First-principles data

[PBE+D3(BJ)] InBiPCl in R3m, nanosheet, 1 ML: formation energy = -0.2 eV atom⁻¹
[GGA-PBE] CuAu-ordered Ga2AsP in P-4m2: bulk modulus = 68 GPa
[GGA-PBE] wurtzite zinc oxide (10-10), 11.2 Å thin film: ionization energy = 5.8 eV; vs experimental value: ionisation energy 8 eV ((10-10) face)
[rSCAN] MnS in R-3m, neutral C interstitial, 28-atom cell: total magnetization of the cell = 2 Bohr magnetons, largest single-site spin moment (m_max) = 4.211 Bohr magnetons
[GGA-PBE] ordered Hf₀.₅Ti₀.₅O₂ in P2₁, Nb-for-Ti substitution (NbTi), 25% Nb substitution: total magnetization of the cell = 1 Bohr magnetons, largest single-site spin moment (m_max) = 0.296 Bohr magnetons
[LDA] 1T-zirconium ditelluride, Bi-for-Te substitution (BiTe), 1-in-18 replacement (remark: doubtful: it includes the strain energy of another functional's geometry): substitutional energy = 1.3 eV
[r²SCAN] W₅Ge₃ in P6₃/mcm, neutral missing W atom (VW) (8-fold site), supercell of 32 atoms: DOS within ~0.4 eV of EF = 0.610 states/eV per atom
[PBE+D3] Sn₃S₅Se in P3m1: calculated widest gap in the density of states around EF = 0.722 eV, calculated E_LUMO − E_HOMO = 0.722 eV
[GGA-PBEsol] GeSb₂SeTe₃, Cl-for-Te substitution (ClTe) (next to 3 Ge and 3 Sb) in a sheet, 1-in-12 replacement (remark: doubtful: the moment doesn't fit the electron count, so bands are partly filled on this k-mesh): total magnetization of the cell = 0.520 Bohr magnetons, largest single-site spin moment (m_max) = 0.025 Bohr magnetons
[GGA-PBE] ordered Sn₀.₅Si₀.₅O₂ in Cmmm, neutral missing O atom (VO) (4-fold site), supercell size: 24 atoms, reference: pure elements (remark: doubtful: it includes the strain energy of another functional's geometry): formation energy E_f = 3.0 eV
[GGA-PBE] NbRuAl2 in I-4m2, (100) surface, 5.9 Å film (remark: doubtful: it includes the strain energy of another functional's geometry): surface formation energy = 1.9 J/m²
[r²SCAN] AlIn₅Te₃Se₃, nanosheet: average nearest-neighbour interatomic distance = 2.662 Å, z_max − z_min of the atomic positions = 5.728 Å, cell length a = 4.138 Å, unit cell dimension b = 21.43 Å, mean bond length at the In site for 4-fold coordination = 2.771 Å, mean bond length at the Al site for 4-fold coordination = 2.533 Å
[PET-MAD-S 1.6 (machine-learned potential)] Hf₃Si₃P₈ in Imm2, neutral interstitial P (Pᵢ), supercell size: 28 atoms, reference: pure elements: formation energy E_f = 1.4 eV
[LDA] white tin (tin), (100)-oriented surface, 14.5 Å thin film: average nearest-neighbour interatomic distance = 2.963 Å, vertical distance between the film's topmost and bottommost nuclei = 11.60 Å, min. internuclear distance = 2.960 Å
[r2SCAN+D3(BJ)-ATM] ordered Cd₀.₆Hg₀.₄S₀.₆Se₀.₄ (11-20) in R3m, 4.3 Å thin film (remark: doubtful: it includes the strain energy of another functional's geometry): surface formation energy = 0.4 J/m²
[r²SCAN] ordered SnS₁.₅Te₀.₂₅Se₀.₂₅ in Pm (remark: doubtful: the gap is so narrow that the bands may be inverted): mh* (harmonic average over directions) = 0.324 m_0
[GGA-PBEsol] Ga₄AlN₃P₂ (11-20) in R3m, 5.1 Å thin film: EA = 4.3 eV
[GGA-PBEsol] niningerite (magnesium sulfide), (001)-oriented surface, 7.8 Å thin film (remark: doubtful: it includes the strain energy of another functional's geometry): surface formation energy = 0.5 J/m²
[PBE+D3(BJ)] SnSi2 in Cm: formation energy = 0.2 eV atom⁻¹
[LDA] B₃P₂Sb (11-20) in P3m1, 5.1 Å thin film: E_vac − EF = 5.4 eV
[GGA-PBEsol] L12 Fe₃Ni (111) in Pm-3m, 8.0 Å thin film: calculated Eg = 0.0 eV
[PET-MAD-S 1.6+D3(BJ) (machine-learned potential)] ordered In₀.₅Ga₀.₅S₀.₅Se₀.₅ in P3m1, nanosheet, 2-layer slab: cleavage energy = 0.3 J/m²
[GGA-PBEsol] BaAlGe in P-6m2, neutral interstitial H atom (Hᵢ), supercell size: 24 atoms, reference: pure elements (remark: doubtful: it includes the strain energy of another functional's geometry): formation energy E_f = -0.7 eV
[GGA-PBEsol] α-cristobalite silica (100) in P4₃2₁2, 7.6 Å thin film: ionization energy = 8.0 eV; vs experimental value: SiO2 (amorphous): ionisation energy 9.4 eV
[GGA-PBE] PtNiSi₂ (010) in Pmc2₁, 5.9 Å thin film: E_vac − EF = 4.7 eV
[GGA-PBEsol] ordered Si₀.₅Sn₀.₅ in P1: cell length a = 4.199 Å, unit cell dimension b = 7.368 Å, cell parameter along the c axis = 11.20 Å
[GGA-PBE] Heusler TiCo2Sn in Fm-3m, (110) surface, 6.5 Å film: magnetic moment per atom = 0.0 μ_B/atom
[GGA-PBEsol] HfZr2Ti2N5 in Cm, C substituting for N (next to 1 Hf, 1 Ti and 4 Zr), 1 in 15: substitutional energy = 1.9 eV
[PW91] θ-CuGa₂ (001), 17.3 Å thin film (remark: doubtful: it includes the strain energy of another functional's geometry): surface formation energy = 0.8 J/m²
[PBE+D3] Mg₆SeSTe₄ in C2/m, neutral missing Mg atom (VMg) (site 1 of 2), supercell size: 36 atoms, reference: pure elements (remark: doubtful: it includes the strain energy of another functional's geometry): formation energy E_f = 2.9 eV
[MACE-MPA-0 (machine-learned potential)] ordered Na₀.₅Li₀.₅LaTi₂O₆ in I4/mmm: formation energy = -3.2 eV atom⁻¹
[PBE+D3(BJ)] VSe2 in P-3m1, sheet, 2 layers (remark: not the ground state): cleavage energy = 0.6 J/m²